1. MnCo (No. 166): PBE (remark: doubtful) density of electronic states g(E) within roughly 0.2 eV on either side of the Fermi level 1.642 states/eV per atom, average Fermi velocity 3.182 10⁵ m/s
2. MoWSTe3 (No. 156), -1% uniaxial deformation along [1-100]: rVV10 elastic strain energy 1.004 meV per atom, stress along the uniaxial loading direction (positive for tension) -1.327 GPa
3. PbTlI3 (No. 221), under 4 GPa pressure: MS2 (remark: without LO-TO splitting) highest phonon wavenumber at q = 0 (without LO–TO splitting) 140 cm^-1
4. Zn3CdO4 (No. 12): LDA conduction-band effective mass 0.18 m_e
5. Sr2TiRuO6 (P4/mmm), +0.8% biaxial strain in the (001) plane: r²SCAN density of electronic states g(E) within roughly 0.2 eV on either side of the Fermi level 0.137 states/eV per atom
6. Sn2GeC (No. 8): PBE (remark: doubtful: it includes the strain energy of another functional's geometry) E_f 0.80 eV atom⁻¹
7. cubic perovskite HfPbO3: PBE V/N 14.5 Å3/atom [experiment: HfPbO3 (Pbam): volume = 14.12 Å³/atom (diffraction)]
8. Hf2Br3Cl3 (No. 8), (001) biaxial strain, ε = -2%: PBE+D3(BJ) V/N 25.4 Å3/atom
9. alpha-GeTe (R3m): RPBE single-crystal elastic constant C33 21.93 GPa, single-crystal elastic constant C44 17.90 GPa, Poisson's ratio (Hill) 0.197, polycrystalline longitudinal elastic wave velocity v_l 2.932 km/s, transverse elastic wave velocity in the polycrystal 1.801 km/s, Debye temperature derived from elastic moduli 191.7 K [experiment: Poisson's ratio = 0.27 (resonant ultrasound spectroscopy at room temperature), longitudinal speed of sound = 3.384 km/s (rhombohedral, ceramic, 300 K, ultrasonic flaw detector), transverse speed of sound = 1.8 km/s (polycrystal, resonant ultrasound spectroscopy), Debye temperature = 205 K (trigonal, distorted NaCl, calorimetric, 3-D Debye fit to heat capacity, 50 K to room temperature)]
10. rock-salt HfN (Fm-3m): WC density of electronic states g(E) within roughly 0.2 eV on either side of the Fermi level 0.312 states/eV per atom, average Fermi velocity 10.75 10⁵ m/s
11. GaAu5 (No. 155), (11-20) biaxial strain, ε = +2%: PW91 calculated electronic band gap 0.00 eV
12. Al4As3Sb (R3m), +3.6% biaxial strain in the (10-10) plane: PBEsol (remark: doubtful: the gap is so narrow that the bands may be crossed or inverted) calculated lowest direct bandgap 0.128 eV
13. A15 PbV3 (No. 223): PBE mass density 9.417 g/cm³, nearest-neighbor distance averaged over all atoms 2.587 angstrom, a 5.026 angstrom, mean distance d_avg of the 12 nearest atoms from the Pb site 2.810 angstrom [experiment: a = 4.937 Å (A15)]
14. Y2PCl3 (No. 123), (100) biaxial strain, ε = -0.75%: PBEsol lattice constant c 5.191 angstrom, mass density 3.388 g/cm³, nearest-neighbor distance averaged over all atoms 2.635 angstrom, shortest Y–neighbor distance in the first coordination shell 2.596 angstrom, longest Y bond length in the first coordination shell 2.739 angstrom, strain component in the direction normal to (100) 0.138 %
15. Ga3P2As (Imm2), +2.4% uniaxial strain along [001]: PBE directionally averaged hole effective mass (harmonic mean) 0.137 m_e, elastic strain energy 3.324 meV per atom, stress along the uniaxial loading direction (positive for tension) 2.162 GPa
16. Sn3FeKO8 (No. 8): PBE+U magnetization M 0.00 μ_B/atom